Calculated properties

MoW in Cmmm, -1.5% isotropic strain within the (001) plane
functional: EAM (force field)
remark: without LO-TO splitting
ω_max(Γ): 267 1/cm

monoclinic Nb₆C₅, uniaxially strained by +2.4% along [100]
functional: PBE
unit-cell edge length a: 5.627 Å
unit-cell edge length b: 9.445 Å
length of lattice vector c: 5.463 Å
mass density: 7.519 g cm⁻³
avg. NN distance rNN: 2.147 Å
minimum distance from C to its nearest neighbors: 2.123 Å
experimental value: Nb6C5 (C2/m): a = 5.447, b = 9.435, c = 5.447 Å (diffraction, on the paper's own axes)

MoZrSi₂ in Pmmm
functional: PET-OMAD-S (machine-learned potential)
bulk modulus: 161 GPa

CoBr2, sheet, +2.4% uniaxial strain along a shortest lattice vector
functional: PET-OMat-S (machine-learned potential)
strain energy Es: 2.267 meV atom⁻¹
uniaxial stress as force per unit width (positive for tension): 0.726 N/m

Ti₃HfC₂N₂ in Pmm2, uniaxially strained by +3% along [010]
functional: r2SCAN
electronic DOS in a window of about ±0.2 eV centered on the Fermi energy: 0.278 states/eV per atom

AlGaP₂ in P-4m2, -1% isotropic strain within the (001) plane
functional: TASK
mh* (harmonic average over directions): 0.308 m_e

trigonal Cr₂NaK₃O₈, ε = +3% along [0001], all other strain components zero
functional: PBEsol
remark: without LO-TO splitting
ω_max(Γ): 976 1/cm
experimental value: unstrained Cr2NaK3O8 (P-3m1): highest zone-centre phonon 943.5 cm⁻¹ (powder, 297 K, infrared absorption)

TiZrSi₂ in Pmc2₁
functional: PBE
cell volume per atom: 16 Å³ per atom

TiGeO₄ in Cmmm, +0.5% isotropic strain within the (010) plane
functional: PBEsol
remark: without LO-TO splitting
ω_max(Γ): 791 1/cm

GeZrO4 in Cmmm
functional: LDA
cell volume per atom: 11 Å³ per atom
experimental value: GeZrO4 (I41/a): volume 10.41 Å³/atom (diffraction)

B2 GaCo in Pm-3m, ε = +1.6% along [111], all other strain components zero
functional: r2SCAN
electronic DOS in a window of about ±0.2 eV centered on the Fermi energy: 0.529 states/eV per atom
average Fermi velocity: 2.573 10⁵ m/s
strain energy Es: 2.540 meV atom⁻¹
uniaxial stress σ (positive in tension): 5.411 GPa

SnSi2O6 in C222
functional: PBE
mass density: 3.018 g cm⁻³
avg. NN distance rNN: 1.661 Å
unit-cell edge length a: 5.239 Å
unit-cell edge length b: 9.622 Å
length of lattice vector c: 5.913 Å
Sn-site bond length averaged over the 4 nearest neighbours: 1.944 Å

goethite (HFeO₂)
functional: PBE
conduction-band effective mass: 2.44 m_e

ZnMgSe₂ in R-3m, at p = 1 GPa
functional: LDA
cell volume per atom: 18 Å³ per atom

thortveitite-type Mg₂As₂O₇, -2% isotropic strain within the (001) plane
functional: PBEsol
cell volume per atom: 12 Å³ per atom
experimental value: unstrained Mg2As2O7 (C2/m): volume 11.77 Å³/atom (diffraction)

MnS in I-4m2, -1.5% isotropic strain within the (001) plane
functional: PBE
unit-cell edge length a: 3.854 Å
length of lattice vector c: 5.489 Å
mass density: 3.545 g cm⁻³
avg. NN distance rNN: 2.365 Å
minimum distance from Mn to its nearest neighbors: 2.365 Å
d_max from Mn to its first coordination shell: 2.365 Å
experimental value: unstrained MnS (Fm-3m): density 4 g/cm³